Calculations on S1 Se1 Sn1 (P2_1/m, monoclinic) with rVV10 (remark: without LO-TO splitting) yield a highest-frequency Γ mode without LO–TO splitting of 281 cm⁻¹. With MACE-MPA-0 (machine-learned potential), we obtain for Ba1 O4 Y2 (Cmcm, orthorhombic) (remark: without LO-TO splitting) a highest-frequency Γ mode without LO–TO splitting of 565 cm⁻¹. With r2SCAN, we obtain for CsKPH (P3m1) (remark: without LO-TO splitting) a highest-frequency Γ mode without LO–TO splitting of 2193 cm⁻¹. With r2SCAN, we obtain for La2ZrTaGe2 (Immm) (on the lattice of La2HfZrGe2) (remark: without LO-TO splitting) a highest-frequency Γ mode without LO–TO splitting of 189 cm⁻¹. With r2SCAN+D4, we obtain for RbNaMg2P2 (P4mm) (remark: without LO-TO splitting) a highest-frequency Γ mode without LO–TO splitting of 356 cm⁻¹. With EAM (force field), we obtain for Co4 Pt5 (I4/mmm, tetragonal) (remark: without LO-TO splitting) a highest-frequency Γ mode without LO–TO splitting of 223 cm⁻¹. Calculations on Ag1 Se2 Y1 (P3m1, trigonal) with PBEsol (remark: without LO-TO splitting) yield a highest-frequency Γ mode without LO–TO splitting of 209 cm⁻¹. Calculations on Ag1 Al1 Sc1 Zn1 (F-43m, cubic) (+1% equibiaxial strain in (001)) with MACE-MPA-0 (machine-learned potential) (remark: without LO-TO splitting) yield a highest-frequency Γ mode without LO–TO splitting of 231 cm⁻¹. With r2SCAN, we obtain for Bi2O2S (C2/c) (remark: without LO-TO splitting) a highest-frequency Γ mode without LO–TO splitting of 501 cm⁻¹. Calculations on Na2TiTeO6 (R-3) with r2SCAN (remark: without LO-TO splitting) yield a highest-frequency Γ mode without LO–TO splitting of 863 cm⁻¹. With r2SCAN+D3(BJ), we obtain for Bi1 Ge1 Te3 (R-3, rhombohedral) (remark: without LO-TO splitting) a highest-frequency Γ mode without LO–TO splitting of 289 cm⁻¹. Calculations on Ag2Rh5 (I4/mmm) (+3% uniaxial strain along [001]) with PBEsol (remark: without LO-TO splitting) yield a highest-frequency Γ mode without LO–TO splitting of 230 cm⁻¹. With PBEsol, we obtain for Ag2 Hf1 Se3 (Imm2, orthorhombic) (remark: without LO-TO splitting) a highest-frequency Γ mode without LO–TO splitting of 249 cm⁻¹. Calculations on chalcopyrite CuGaS2 (I-42d) (-1% uniaxial strain along [110]) with HSE06 (remark: without LO-TO splitting) yield a highest-frequency Γ mode without LO–TO splitting of 367 cm⁻¹. When unstrained CuGaS2 (chalcopyrite, I-42d) is measured, the highest zone-centre phonon is 372 cm⁻¹ (Raman spectroscopy). Calculations on As1 Cd3 Cl1 I2 (Pm, monoclinic) (using the Cd3SbClI2 cell parameters) with HSE06 (remark: without LO-TO splitting) yield a highest-frequency Γ mode without LO–TO splitting of 210 cm⁻¹. Calculations on PtB2 (Pmmn) with PBEsol (remark: without LO-TO splitting) yield a highest-frequency Γ mode without LO–TO splitting of 755 cm⁻¹.